With HSE06, we obtain for Ag₅S₂Cl in No. 12 a theoretical smallest direct gap of 3.003 eV and a reciprocal of the direction-averaged inverse hole effective mass of 0.845 m_0.
As measured, TaSe2 (P63/mmc) has a band gap of 0 eV (a metal, no gap). With PBEsol, we obtain for TaSe₂ in No. 136 a theoretical bandgap of 0.00 eV.
With HSE06, we obtain for Al4Si2SeS in P1 a ρ of 2.531 g cm⁻³, an average nearest-neighbour interatomic distance of 2.398 angstrom, an a of 6.863 angstrom, a lattice parameter b of 6.886 angstrom and a unit-cell parameter c of 8.054 angstrom.
Calculations on Ca₂YSe₃ in No. 164 with HISS yield a cell volume per atom of 25.0 Å3/atom.
With HSE06, we obtain for LuPdAl in No. 62 (+3% uniaxial strain parallel to [001]) a theoretical bandgap of 0.00 eV.
With LDA, we obtain for Kr in No. 225 a cell volume per atom of 37.7 Å3/atom.
With OFR2, we obtain for ordered Au₂SiTe₀.₅Se₂.₅ in No. 8 (remark: doubtful: it includes the strain energy of another functional's geometry) an E_form of -0.07 eV atom⁻¹.
Calculations on Hf₂Zr₂CN₃ in No. 156 (under biaxial strain of +3% in the (0001) plane, other dimensions fixed) with PBEsol yield a density of states within about 0.2 eV of the Fermi energy of 0.259 states/eV per atom, a strain energy Es of 40.40 meV atom⁻¹ and an average in-plane stress (σxx + σyy)/2 (tensile > 0) of 17.46 GPa.